Calculated properties

| Compound | Symmetry | Case | expt. | Method | Remark | Result |
|---|---|---|---|---|---|---|
| BaHfGeCl | R3m | - | - | GGA-PBEsol | - | formation enthalpy -0.99 eV/atom |
| Ba$_{2}$BiTaO$_{6}$ | Pmm2 | +3% uniaxial deformation along [001] | - | PET-MAD-S 1.6 (machine-learned potential) | - | average volume per atom 17.7 Å3/atom |
| TaMnFe4 | P63mc | - | - | GGA-PBE | - | magnetic moment per atom 1.36 μB/atom |
| CaBi$_{2}$Pb | P4/mmm | in the LaBi$_{2}$Pb lattice | - | BLYP | - | calculated band gap 0.00 eV |
| BaCaCr$_{2}$O$_{6}$ | P4/mmm | - | - | MACE-MPA-0 (machine-learned potential) | not the ground state | average volume per atom 12.0 Å3/atom |
| NbMoAl$_{10}$ | R-3 | -2% uniaxial deformation along [0001] | - | GGA-PBEsol | - | a 4.989 angstrom; c-axis lattice parameter 25.80 angstrom; crystallographic density D$_{x}$ 4.109 g/cm^3; average nearest-neighbor distance ⟨d$_{NN}$⟩ 2.686 angstrom; minimum distance from Al to its nearest neighbors 2.678 angstrom; maximum first-shell bond length around aluminum 2.983 angstrom |
| HfTa$_{3}$C$_{4}$ | C2/m | - | - | TPSS | - | density of states within about 0.2 eV of the Fermi energy 0.290 states/eV per atom |
| HfWTi$_{2}$O$_{8}$ | Cm | - | - | LAK | doubtful: it includes the strain energy of another functional's geometry | formation enthalpy -3.11 eV/atom |
| HfB2 | P6/mmm | on the lattice of AlB2 | - | DFT-LDA | - | density of states within about 0.2 eV of the Fermi energy 0.083 states/eV per atom |
| Ba2MnMoO6 | Fm-3m | at 4.5 GPa | Ba2MnMoO6 (cubic rock-salt-ordered double perovskite, Fm-3m) at ambient pressure: ordered moment 4.04 μB (powder, for Mn, neutron diffraction) | GGA-PBE | - | density of states within about 0.2 eV of the Fermi energy 0.343 states/eV per atom; electron spin polarization in an energy window around E$_{F}$ 9.26 %; maximum atom-resolved spin moment 3.702 μB |
| Co$_{2}$PCl | P3m1 | - | - | GGA-PBE | - | maximum atom-resolved spin moment 1.809 μB |
| LaPb3 | Pm-3m | - | - | PET-OMAD-S (machine-learned potential) | - | longitudinal wave velocity of the polycrystalline aggregate 2.291 km s⁻¹; v$_{t}$ (polycrystal) 0.902 km s⁻¹; θ$_{D}$^el 98.51 K |